First-principles data

| crystal | space group | theory | result | measured |
|---|---|---|---|---|
| magnesium lanthanum iridium germanide MgLaIrGe2 | I-4m2 | HSE06 | density of states within about 0.2 eV of the Fermi level 0.306 states/eV per atom; shear modulus (Hill average) 63.45 GPa; Young's modulus (Hill average) 159.5 GPa; elastic constant C11 170.4 GPa; elastic constant C12 75.85 GPa; elastic constant C13 74.39 GPa | - |
| Ti-Au-Cu compound TiAu2Cu | P4/mmm | PET-OMat-S (machine-learned potential) | formation energy -0.27 eV/atom | - |
| beryllium zinc selenide Be3ZnSe4 | P-43m | HSE06 | lowest optical phonon at the zone centre (negative if imaginary) 106.7 cm⁻¹ | - |
| barium silver phosphide BaAgP | P63/mmc | revTPSS | volume 25.6 Å³/atom | volume = 25.76 Å³/atom (diffraction) |
| nickel aluminum germanide Ni4AlGe3 | Im-3m | PET-OMat-S (machine-learned potential) | transverse speed of sound in a polycrystal 1.544 km/s; elastic Debye temperature 224.2 K | - |
| yttrium copper oxide YCuO3 | R-3c | GGA-PBEsol | density of states within about 0.4 eV of the Fermi level 0.273 states/eV per atom; highest zone-centre vibration of the computed cell 622.5 cm⁻¹ | - |
| CaZnGeSe4 | I-4 | r²SCAN | electron effective mass 2.51 m_e | - |
| Sc-Pt-Zn compound Sc3Pt2Zn | P4/mmm | MACE-MPA-0 (machine-learned potential) | shear modulus (Hill average) 44.96 GPa; Young's modulus (Hill average) 118.2 GPa; elastic constant C11 144.8 GPa; elastic constant C12 92.73 GPa; elastic constant C13 80.89 GPa; elastic constant C33 155.5 GPa | - |